Computed values

[PBE+D3(BJ)] WMoSe4 (P-6m2), +2.4% biaxial strain in the (0001) plane, other dimensions held: lowest zone-centre optic mode frequency (negative when imaginary) = 25.17 cm⁻¹
[WC] tetragonal Ba-122 (I4/mmm, No. 139), (001) in-plane biaxial strain of -1.5% (remark: doubtful): DOS near EF (about ±0.2 eV) = 0.733 states/eV per atom
[SevenNet-l3i5 (machine-learned potential)] Zn₃Cs₂N₂S (P6/mmm, No. 191): formation enthalpy = -0.1 eV/atom
[DFT-PBEsol] Sn2SSe (R-3m): atomic volume = 25 Å3/atom
[DFT-PBEsol] ferroelectric LiNbO3 (R3c): K0 = 116 GPa [experiment: bulk modulus 112 GPa]
[DFT-PBEsol] Mg₉Co₂K (P6/mmm, No. 191): mass per unit volume = 2.221 g/cm3, average nearest-neighbor distance ⟨dNN⟩ = 2.747 Å, lattice parameter a = 8.991 Å, c-axis length = 4.012 Å, average Mg-site bond length (first coordination sphere) = 3.007 Å
[DFT (LDA)] SnGeSi2O8 (C2) (remark: doubtful: it relaxed to a cell whose proportions differ from the given one's by over 8%; without LO-TO splitting): highest Γ-point phonon frequency = 1042 cm⁻¹
[PBE+U] Ni₄CaSrO₈ (Pmmn, No. 59): maximum spin magnetic moment on a single atom = 1.490 μB
[DFT-PBEsol] BaSrHf2O6 (Pmm2), +2% biaxial strain in the (100) plane (remark: doubtful): hole eff. mass (directional harmonic avg.) = 1.365 m_0
[WC] L10 iron platinum (P4/mmm, No. 123), under 10 GPa pressure: magnetization M = 1.6 μB per atom [experiment: FePt (P4/mmm) at ambient pressure: net moment 1.7 μB/atom]
[DFT-PBEsol] Pd3CuSn4 (P-3m1): DOS near EF (about ±0.2 eV) = 0.392 states/eV per atom
[EAM (force field)] Ni₆MoZr (Pmm2, No. 25): atomic volume = 12 Å3/atom